First-principles data

formula & space group & case & method & result & experiment \\
\hline
Cr5SBr8 & C2/m & - & r2SCAN & magnetic moment per atom 0.00 μB/atom & - \\
MgBe2P2 & #164 & - & r²SCAN+rVV10 & D_calc 2.44 g/cm^3; energy relative to competing phases -89 meV/atom; cohesive energy 3.92 eV per atom & - \\
Li4SrP2 & #166 & - & the Wannier-Mott model (on r²SCAN's masses and permittivity) & calculated excitonic binding energy entering the optical bandgap 0.06 eV & - \\
Zn3Al2Se6 & R3 & - & HSE06 & calculated Eg (direct) 2.85 eV & - \\
LiBO2 & #4 & - & DD-r²SCANH & calculated energy band gap 9.70 eV & LiBO2 (P21/c): optical gap 7.56 eV (vacuum-UV transmission cutoff) \\
Ir2InBi2 & P63/mmc & - & r2SCAN & ΔHf 0.02 eV per atom & - \\
Cs4CoO2I2 & #71 & - & r²SCAN+rVV10 & D_calc 4.07 g/cm^3; energy relative to competing phases 104 meV/atom; cohesive energy 3.32 eV per atom & - \\
Si2H4Cl3 & P1 & - & r²SCAN+D4 & magnetic moment per atom 0.00 μB/atom & - \\
Li2ScCu2Al & #38 & non-spin-polarized & PBE & D_calc 3.64 g/cm^3; cohesive energy 3.20 eV per atom; N(EF) 0.46 per eV per atom & - \\
BaTl3InPo3 & #42 & - & r²SCAN+rVV10 & V/N 36.2 Å³ per atom & - \\
YMn2O4 & #88 & - & r2SCAN & ΔHf -2.68 eV per atom & - \\
KV8O20 & Pmm2 & - & r²SCAN+U & ΔHf -2.32 eV per atom & - \\
LiIn2SbTe2 & I-4m2 & - & r2SCAN & magnetic moment per atom 0.00 μB/atom & - \\
LuCo2Be3 & #191 & - & r2SCAN & D_calc 7.62 g/cm^3; cohesive energy 4.38 eV per atom; N(EF) 0.56 per eV per atom & - \\
Mn3Rh4Bi & #166 & - & PBE & ΔHf -0.11 eV per atom & - \\
LuAgSe2 & #109 & - & r²SCAN+D4 & V/N 23.4 Å³ per atom & - \\